Computed values

| Compound | Space group | Case | Theory | Theoretical band gap [eV] | lab value |
|---|---|---|---|---|---|
| Ta3TiP4 | Pm-3m | - | PBE | 0.00 | - |
| GeO2 | I4_1/amd, tetragonal | constrained to the TiO2 lattice | GW (G₀W₀@PBE) | 3.34 | unstrained GeO2 (amorphous): optical gap = 5.6 eV (absorption edge, fused glass) |
| silver copper oxide (Ag2CuO3) | C2/c, monoclinic | [100] axis strained by +4.5%, remaining dimensions unchanged | LDA | 0.00 | - |
| Co5Ni2SiGe3 | P-6m2, hexagonal | under an applied pressure of 12 GPa | r2SCAN | 0.00 | - |
| sodium lithium indium selenide (NaLiIn2Se4) | C222_1, orthorhombic | - | r2SCAN | 1.97 | - |
| GeSiSb2O | Cc | - | PBE | 0.00 | - |
| magnesium zinc oxide (MgZn2O3) | P3m1, trigonal | (0001) plane strained biaxially by -1.5% | HSE06@PBE | 2.97 | MgZn2O3 (alloy, P63mc): band gap = 3.99 eV (film, optical transmission) |
| thortveitite-type Mn2P2O7 | - | - | HSE06 | 4.41 | - |